Fe3Rh [Fm-3m] by MACE-MPA-0 (machine-learned potential) (remark: without LO-TO splitting) -> highest optical phonon frequency at Γ 223 cm-1
rock-salt PbTe [Fm-3m], +1% uniaxial strain along [001] by PBE (remark: without LO-TO splitting) -> highest optical phonon frequency at Γ 27 cm-1 [experiment: unstrained PbTe (rocksalt, Fm-3m): highest zone-centre phonon 31.46 cm⁻¹ (296 K, inelastic neutron scattering)]
Al1 As3 Ga6 P4 [R3m] by GFN1-xTB (tight binding) (remark: without LO-TO splitting) -> highest optical phonon frequency at Γ 384 cm-1
δ′-NbN [P63/mmc], +3% uniaxial strain along [0001] by MACE-MPA-0 (machine-learned potential) (remark: without LO-TO splitting) -> highest optical phonon frequency at Γ 571 cm-1
RuCoNiSi6 [P3m1] by MACE-MPA-0 (machine-learned potential) (remark: without LO-TO splitting) -> highest optical phonon frequency at Γ 358 cm-1
Sn2SSe [R-3m], -3% biaxial strain in the (10-10) plane by LDA (remark: without LO-TO splitting) -> highest optical phonon frequency at Γ 195 cm-1
In1 Sn1 Te2 [P4/mmm], -1% (001) biaxial strain by LDA (remark: without LO-TO splitting) -> highest optical phonon frequency at Γ 103 cm-1
Al3 As3 In2 P2 [R3m] by MACE-MPA-0 (machine-learned potential) (remark: without LO-TO splitting) -> highest optical phonon frequency at Γ 421 cm-1
S2 Sc1 Tl1 [P6$_3$/mmc], +2% biaxial strain parallel to (10$\bar{1}$0), zero out-of-plane strain by PBEsol (remark: without LO-TO splitting) -> highest optical phonon frequency at Γ 351 cm-1
Cs2 F6 Ni1 Tl1 [Fm$\bar{3}$m] by LDA (remark: without LO-TO splitting) -> highest optical phonon frequency at Γ 459 cm-1
layered hexagonal aluminium nitride, P63/mmc starting geometry by PBE (remark: without LO-TO splitting) -> highest optical phonon frequency at Γ 677 cm-1 [experiment: AlN (F-43m): highest zone-centre phonon 646 cm⁻¹ (film, infrared spectroscopic ellipsometry)]
hexagonal graphite (carbon), +3% biaxial strain parallel to (0001), zero out-of-plane strain by r2SCAN+rVV10 (remark: without LO-TO splitting) -> highest optical phonon frequency at Γ 1405 cm-1 [experiment: unstrained C (graphite, P63/mmc): highest zone-centre phonon 1588 cm⁻¹ (E2u intralayer mode, IR active, infrared reflectance)]
C3 Si3 Sn1 Ta1 [P3m1] by PET-OMAD-S (machine-learned potential) (remark: without LO-TO splitting) -> highest optical phonon frequency at Γ 879 cm-1
B2 ScAl [Pm$\bar{3}$m], +4.5% (111) biaxial strain by PBEsol (remark: without LO-TO splitting) -> highest optical phonon frequency at Γ 289 cm-1
YAlN2 [P4/mmm] by PET-MAD-S 1.6 (machine-learned potential) (remark: without LO-TO splitting) -> highest optical phonon frequency at Γ 617 cm-1
ordered Ge$_{0.625}$Si$_{0.375}$ [P3m1], uniaxial [0001] strain of -2.4% by PET-OMat-S (machine-learned potential) (remark: without LO-TO splitting) -> highest optical phonon frequency at Γ 465 cm-1
Co1 Mn2 Ni1 [P2/m] by SevenNet-l3i5 (machine-learned potential) (remark: without LO-TO splitting) -> highest optical phonon frequency at Γ 385 cm-1
CaZnAsI [R3m] by PBE (remark: without LO-TO splitting) -> highest optical phonon frequency at Γ 219 cm-1
Bi1 K1 O6 Zr2 [P4/mmm] by MACE-MPA-0 (machine-learned potential) (remark: without LO-TO splitting) -> highest optical phonon frequency at Γ 770 cm-1
Cu2 Pb1 Te4 Zr1 [Pm] by PET-OMat-S (machine-learned potential) (remark: without LO-TO splitting) -> highest optical phonon frequency at Γ 183 cm-1
ordered InAs$_{0.5}$Sb$_{0.5}$ [Pmn2$_1$] by PBEsol (remark: without LO-TO splitting) -> highest optical phonon frequency at Γ 210 cm-1
Hf4Zr2SiGeO16 [P-4m2] by PET-OMat-S (machine-learned potential) (remark: without LO-TO splitting) -> highest optical phonon frequency at Γ 941 cm-1
HfZrNi2Si4 [Pm] by PET-OMat-S (machine-learned potential) (remark: without LO-TO splitting) -> highest optical phonon frequency at Γ 401 cm-1
WSSe, sheet by GFN1-xTB (tight binding) (remark: without LO-TO splitting) -> highest optical phonon frequency at Γ 422 cm-1